DFT results

Calculations on cubic ZrCoBi (#216) with DFT-r2SCAN yield a cell length a of 6.184 Å, a D_calc of 10.09 g/cm³, a mean nearest-neighbour distance of 2.678 Å and an average distance d_avg from Co to the 8 nearest atoms of 2.678 Å. Experiment gives it a = 6.174 Å (polycrystal, X-ray diffraction).

Calculations on neutral antisite Ba on the Ca sublattice in cubic BaCaMgZn (#216) (32 atoms per supercell) with SOGGA yield a DOS within ~0.4 eV of E_F of 0.821 states/eV per atom.

Calculations on a Rh-for-In substitution in orthorhombic indium(II) sulfide (Rh doping level: 25%) with WC yield a calculated E_LUMO − E_HOMO of 0.000 eV.

With DFT-r2SCAN, we obtain for a Hf-for-Y substitution in rhombohedral Y2CuSe (#166) (1 of 14 replaced) a cell length a of 3.895 Å, a unit-cell edge length c of 21.29 Å, an average distance from the dopant site to its 6 nearest neighbors of 2.628 Å and a relative change in volume per atom of -2.050 %.